| crystal | symmetry | case | method | theoretical band gap [eV] | expt. |
|---|---|---|---|---|---|
| Cs2TeBrF6 | Fm-3m | on the lattice of Cs2SeBrF6 | PBEsol | 0.0 | - |
| trititanium aluminide | Fm-3m | - | LDA | 0.0 | Ti3Al (P63/mmc): band gap 0 eV (metallic, no gap) |
| SnSSe | C2/m | - | PBE0@PBE | 2.1 | SnSSe (alloy, P-3m1): band gap 1.59 eV (nanostructure, diffuse reflectance) |
| MgCNi3 | Pm-3m | at 9 GPa | LDA (VWN) | 0.0 | MgCNi3 (Pm-3m) at ambient pressure: band gap 0 eV (a metal, no gap) |
| W3Ag | Cmmm | at 4.5 GPa | PBEsol | 0.0 | - |
| Ag2AuSn | Pm | - | PBEsol | 0.0 | - |
| W3ReS2Se6 | Pm | +1.5% biaxial strain in the (001) plane | r2SCAN+rVV10 | 0.0 | - |
| Sn2SSe | - | sheet, +1.2% uniaxial strain along a shortest lattice vector | HSE06@PBE | 1.2 | - |